Simulation summary

Crystal, Symmetry, Case, experiment, Method, Remark, Result
In₂Ga₅N₅Sb₂, No. 160, -, -, SevenNet-0 (machine-learned potential), -, V/N 16.9 Å³/atom
Cd5OTe4, I-4m2, -2.4% uniaxial strain along [001], -, evGW0@PBEsol, -, theoretical band-gap energy 1.08 eV
HfZrNiCo, No. 216, -, -, GGA-PBEsol, -, formation energy from the elements -0.37 eV per atom
YFe3Ni2, P6/mmm, -, -, vdW-DF-cx, -, net magnetic moment μ 1.20 Bohr magnetons per atom
NbMoWPt₂Si₆, No. 1, ordered P1 structure with 0% unlike-atom pairs, -, PET-MAD-S 1.6 (machine-learned potential), -, formation energy from the elements -0.32 eV per atom
HfVSi, P4/nmm, -, -, PBEsol+DMFT, -, max. long-lived d moment (PM state) 0.186 Bohr magnetons; largest instantaneous d-electron local moment 1.836 Bohr magnetons; effective mass enhancement 1.183
Zn₃Se₂Te, No. 119, -, -, HSE, -, formation energy from the elements -0.76 eV per atom
Mg₃Hg₄Se₂Te₅, No. 160, -, -, GGA-PBEsol, -, formation energy from the elements -0.51 eV per atom
HfCr₄Zn₃, No. 123, -, -, GGA-PBEsol, not the ground state, theoretical band-gap energy 0.00 eV
Ta₄InSnC₂, No. 187, -, -, PET-OMAD-S (machine-learned potential), -, V/N 15.3 Å³/atom
VMoFe2As4, Pm, -, -, PET-OMat-S (machine-learned potential), without LO-TO splitting, highest-frequency Γ mode without LO–TO splitting 311 1/cm
KLiMg₃O₄, No. 8, -, -, RPA@r2SCAN, -, formation energy from the elements -2.54 eV per atom
open-framework Si (Si24), Cmcm, -0.8% uniaxial strain along [001], -, PET-OMat-S (machine-learned potential), -, ΔE vs. the undeformed cell 0.556 meV/atom; σ_uniaxial (tensile > 0) -0.993 GPa
C₆H₁₆ClIN₂Zn, No. 15, under 1 GPa pressure, -, SevenNet-l3i5+D3(BJ) (machine-learned potential), -, frequency of the lowest Γ-point optical mode (negative values denote imaginary frequencies) 22.15 1/cm
TlSe-type TlInTe₂, -, "under biaxial strain of -3% in the (100) plane, other dimensions fixed", -, r²SCAN, -, average nearest-neighbor distance 2.993 Å; shortest Te–X distance (X in the first shell) 2.814 Å; distance from tellurium to the furthest atom in its first coordination sphere 2.814 Å
Cu₂GeSe₃, No. 9, -, "a = 6.77, b = 11.862, c = 6.771 Å (single crystal, 293 K, single-crystal X-ray diffraction, on the paper's own axes); Cu2GeSe3 (tetragonal): density 5.63 g/cm³ (X-ray density, X-ray diffraction)", r²SCAN, -, a 6.786 Å; unit cell dimension b 11.82 Å; lattice parameter c 6.828 Å; ρ 5.606 g/cm^3; average nearest-neighbor distance 2.385 Å; β (conventional cell) 109.2 deg
CoNb6, I4/mmm, -0.75% uniaxial strain along [001], -, WC, -, DOS within ~0.2 eV of EF 1.048 states/eV per atom
Ge4Sn4S2Te5Se, P2/m, +3% biaxial strain in the (001) plane, -, PET-OMAD-S (machine-learned potential), -, ΔE vs. the undeformed cell 8.191 meV/atom; mean in-plane normal stress in the tension-positive convention 1.692 GPa
Sc₄S, No. 64, -, -, GGA-PBEsol, -, formation energy from the elements -0.71 eV per atom
Mn₄Pt₅, No. 139, -, -, PET-OMat-S (machine-learned potential), -, formation energy from the elements -0.31 eV per atom
CoCu₅Pd₃, No. 44, under 10 GPa pressure, -, r²SCAN, "doubtful: the run may have ended in a false, metastable or unconverged electronic or spin state", DOS within ~0.2 eV of EF 0.634 states/eV per atom; spin polarization around the Fermi energy -53.58 %; maximum local spin moment 2.033 Bohr magnetons
C₆H₈Cl₂N₂Ni, No. 13, -, -, r2SCAN+rVV10, -, V/N 10.7 Å³/atom
NbPt₂Al₅, No. 139, -, -, HSE, -, formation energy from the elements -0.75 eV per atom
C₇H₉N, No. 43, -, -, rVV10, doubtful, harmonic average of the effective mass of holes over crystal directions 3.879 mₑ
Ta₃PdSi₃, No. 12, at the lattice parameters of Zr₃PdSi₃, -, WC, "doubtful: the average over energy may be far from the value at the Fermi level itself, and can even change the other way", DOS within ~0.4 eV of EF 0.506 states/eV per atom
Rh₃AgCu₂Al₂, No. 47, -0.8% [010] uniaxial strain, -, GGA-PBEsol, -, V/N 13.2 Å³/atom
Ba₂CuP₂, No. 36, -, -, PET-MAD-S 1.6 (machine-learned potential), without LO-TO splitting, highest-frequency Γ mode without LO–TO splitting 288 1/cm
BaRuSbO₆, No. 149, -, -, AM05, -, DOS within ~0.2 eV of EF 0.311 states/eV per atom; spin polarization around the Fermi energy 66.63 %; maximum local spin moment 1.738 Bohr magnetons
KSbN2, Fd-3m, -, -, GGA-PBEsol, -, electron effective mass 0.14 mₑ
Ti₃PbO, No. 221, at the lattice parameters of Ti₃SnO, -, MS-B86bl, -, DOS within ~0.2 eV of EF 0.811 states/eV per atom; spin polarization around the Fermi energy -12.99 %; maximum local spin moment 0.797 Bohr magnetons
K₂NaAg₃C₆, No. 12, -, -, HSE, -, average distance from the Na site to its 8 nearest neighbors 2.917 Å
La₂AsPO₈, No. 82, -, -, GGA-PBEsol, -, theoretical smallest valence-to-conduction band gap at the same k-point 4.261 eV